ordered Mg0.5Zn0.5S0.5Se0.5 (11-20) [R3m, no. 160] (4.0 Å thick) was studied in DFT (r2SCAN), where its ionization energy equals 6.6 eV.
sodium lanthanum oxide (110) [I4_1/amd, no. 141] (8.5 Å thick) was studied in PBE+rVV10L, where its ionization energy equals 3.4 eV.
Within HSEsol, a neutral tellurium monovacancy (V_Te) (site 1 of 6) in a sheet of InSb3Te6 (supercell size: 20 atoms) (remark: doubtful) is found to have an ionization energy of 4.7 eV.
A sheet of MoSeTe [R3m, no. 160] (3-layer-thick film) was studied in HSE06@PBE (remark: doubtful: the step to a band edge, which was taken from another method's bands, may not hold here), where its ionization energy equals 5.6 eV.
ordered MgS0.5Se0.25Te0.25 (11-20) [P3m1, no. 156] (8.4 Å thick) was studied in DFT (PBEsol), where its ionization energy equals 5.8 eV.
Within DFT (PBEsol), GeSc2SeTe3 (010) [Imm2, no. 44] (5.7 Å thick) is found to have an ionization energy of 4.4 eV.
Within PBE+D3(BJ), a sheet of WSSe [R3m, no. 160] (2-layer-thick film) (remark: doubtful) is found to have an ionization energy of 5.6 eV.
Ga3PAs2 (100) [Imm2, no. 44] (5.9 Å thick) was studied in HSE06@PBE, where its ionization energy equals 5.5 eV.
The (11-20) surface of GaAlP2 [P3m1] (7.8 Å film) was studied in SCAN, where its ionization energy equals 6.0 eV.
Within DFT (PBEsol), the (100) surface of HfGeO4 [I-4m2] (3.8 Å film) is found to have an ionization energy of 7.8 eV.
A sheet of Zr3Cl4F2 was studied in PBEsol+SOC, where its ionization energy equals 4.0 eV.
AlGa2As2Sb (100) [I-4m2, no. 119] (8.4 Å thick) was studied in vdW-DF-cx, where its ionization energy equals 4.7 eV.
Within PBE+D3, a sheet of GaSe [P-6m2] (1 layer) is found to have an ionization energy of 5.9 eV. Experimentally, GaSe (P-6m2) has an ionisation energy of 5.4 eV (ultraviolet photoemission in ultrahigh vacuum).
Within PBE+D3, a sheet of ordered GaTe0.5Se0.5 [P3m1, no. 156] (3-layer-thick film) (remark: doubtful) is found to have an ionization energy of 5.4 eV.
Within DFT (LDA), cesium zirconium iodide (111) [Fm-3m, no. 225] (20.0 Å thick) is found to have an ionization energy of 5.8 eV.
ordered Ga0.75Al0.25P0.75As0.25 (010) [Cm, no. 8] (9.8 Å thick) was studied in HSE06@PBE, where its ionization energy equals 5.8 eV.
Within DFT (LDA), HgCd2STe2 (010) [Imm2, no. 44] (8.9 Å thick) is found to have an ionization energy of 5.3 eV.
Ga2NAs (11-20) [P3m1, no. 156] (7.3 Å thick) was studied in PBE+D3(BJ), where its ionization energy equals 4.9 eV.
A sheet of SnSSe [Cm, no. 8] (2-layer-thick film) was studied in hybrid DFT (HSE06) (remark: doubtful), where its ionization energy equals 6.7 eV.
Within optB88-vdW, Cu3AuOS (11-20) [R3m, no. 160] (6.6 Å thick) is found to have an ionization energy of 5.5 eV.
Within DFT (PBE), the (100) surface of SnGeSi [Ima2] (6.2 Å film, hydrogen-capped) is found to have an ionization energy of 4.6 eV.
Within DFT (PBEsol), a (010) film of vanadium(V) oxide (≈12 Å thick, O → Se substitution at the outermost O sites) is found to have an ionization energy of 6.1 eV.
The (010) surface of B4N3P [Cm] (6.8 Å film) was studied in DFT (LDA), where its ionization energy equals 5.9 eV.
Within HSE06@PBE, a sheet of ZrMo2O8 [P-3m1] (2 layers) is found to have an ionization energy of 10.0 eV.
Within PW91, RhAgO2 (10-10) [P6_3/mmc, no. 194] (13.2 Å thick) is found to have an ionization energy of 4.7 eV.
The (100) surface of BiCuSeO [P4/nmm] (7.8 Å film) was studied in DFT (PBEsol), where its ionization energy equals 4.2 eV.
A neutral Ge vacancy in a sheet of GeSb2Se2Te2 (28-atom cell) was studied in DFT (LDA) (remark: doubtful), where its ionization energy equals 5.6 eV.
ordered AlP0.5As0.5 (11-20) [R3m, no. 160] (5.9 Å thick) was studied in PBE+D3, where its ionization energy equals 5.4 eV.
ordered InP0.2As0.8 (100) [I-4m2, no. 119] (8.6 Å thick) was studied in DFT (LDA), where its ionization energy equals 5.0 eV.
ZnSiAsSb (11-20) [R3m, no. 160] (8.2 Å thick) was studied in DFT (PBEsol), where its ionization energy equals 4.9 eV.
The (100) surface of HfO2 [P42/nmc] (3.5 Å film) was studied in DFT (LDA), where its ionization energy equals 6.3 eV.
Within DFT (r2SCAN), ordered ZrSn0.5Si0.5O4 (100) [I-4m2, no. 119] (10.2 Å thick) is found to have an ionization energy of 7.2 eV.